{"compound": "ScTiCo2", "space_group": "P4/mmm", "system": "Y substituting for Sc, 1 in 8", "method": "BEEF-vdW", "density of states N(E) averaged over approximately EF ± 0.4 eV [states/eV per atom]": 0.755, "near-EF spin polarization [%]": 13.97, "M_tot per cell [Bohr magnetons]": 8.3, "highest spin moment of any atom [Bohr magnetons]": 0.735}
{"compound": "TiCoNiZn", "space_group": "I-4m2", "system": "Ir substituting for Co, 1 in 8", "method": "mBEEF", "density of states N(E) averaged over approximately EF ± 0.4 eV [states/eV per atom]": 0.506}
{"compound": "La2Ga2Sn", "space_group": "P4/mbm, tetragonal", "system": "Al(Sn), site fraction 1/6", "method": "HSE06", "density of states N(E) averaged over approximately EF ± 0.4 eV [states/eV per atom]": 0.425}
{"compound": "BaAl2Si2", "space_group": "I4/mmm, tetragonal", "method": "PBEsol", "density of states N(E) averaged over approximately EF ± 0.4 eV [states/eV per atom]": 0.266}
{"compound": "Hf2CSi", "space_group": "P63/mmc, hexagonal", "method": "SOGGA", "density of states N(E) averaged over approximately EF ± 0.4 eV [states/eV per atom]": 0.337}
{"compound": "RuPtGa2", "space_group": "P4/mmm, tetragonal", "system": "neutral V(Ru), 32-atom host supercell", "method": "mBEEF", "density of states N(E) averaged over approximately EF ± 0.4 eV [states/eV per atom]": 0.258}
{"compound": "Hf4Rh3Zn", "space_group": "I4/mmm, tetragonal", "system": "Ni(Rh) (14-fold site), site fraction 1/12", "method": "r2SCAN+SOC", "density of states N(E) averaged over approximately EF ± 0.4 eV [states/eV per atom]": 0.639}
{"compound": "NbPdSi", "space_group": "Pnma", "system": "Pt substituting for Pd, 1 in 8", "method": "r²SCAN", "density of states N(E) averaged over approximately EF ± 0.4 eV [states/eV per atom]": 0.523}
{"compound": "Zr8C3N4", "space_group": "C2/m, monoclinic", "method": "HSE06", "density of states N(E) averaged over approximately EF ± 0.4 eV [states/eV per atom]": 0.201}
{"compound": "Au7AgIn6Sn2", "space_group": "Pmm2", "system": "neutral Ag-on-Sn antisite (next to 2 Ag and 5 Au), 32-atom cell", "method": "LDA", "density of states N(E) averaged over approximately EF ± 0.4 eV [states/eV per atom]": 0.315}
{"compound": "Ca2RhZn3", "space_group": "R-3m, rhombohedral", "system": "neutral V(Rh), 24-atom host supercell", "method": "HSE06", "density of states N(E) averaged over approximately EF ± 0.4 eV [states/eV per atom]": 0.411}
{"compound": "La6RuPt2Pd", "space_group": "R3, rhombohedral", "method": "HISS", "density of states N(E) averaged over approximately EF ± 0.4 eV [states/eV per atom]": 0.641}
{"compound": "Ba2Ag3GaAl4", "space_group": "P-4m2", "system": "Cu substituting for Ag (5-fold site), 16.7% Cu", "method": "r2SCAN+D3(BJ)+SOC", "remark": "doubtful: the cells may differ in a second way, such as a distortion that only some of them made, so their differences needn't come from the stated change", "density of states N(E) averaged over approximately EF ± 0.4 eV [states/eV per atom]": 0.521}
{"compound": "MgRhCo2C", "space_group": "Pmmm, orthorhombic", "system": "Li(Mg), site fraction 1/6", "method": "r²SCAN", "density of states N(E) averaged over approximately EF ± 0.4 eV [states/eV per atom]": 0.548, "near-EF spin polarization [%]": -18.95, "M_tot per cell [Bohr magnetons]": 12.09, "highest spin moment of any atom [Bohr magnetons]": 1.229}
{"compound": "Ti5In2N3", "space_group": "R-3m, rhombohedral", "system": "Bi(In), site fraction 1/8", "method": "r²SCAN", "density of states N(E) averaged over approximately EF ± 0.4 eV [states/eV per atom]": 0.537}
{"compound": "fct CoPt", "method": "r2SCAN+rVV10", "density of states N(E) averaged over approximately EF ± 0.4 eV [states/eV per atom]": 0.821, "near-EF spin polarization [%]": -63.91, "highest spin moment of any atom [Bohr magnetons]": 2.159, "lab value": "ordered moment = 1.7 μB (for Co, on a powder)"}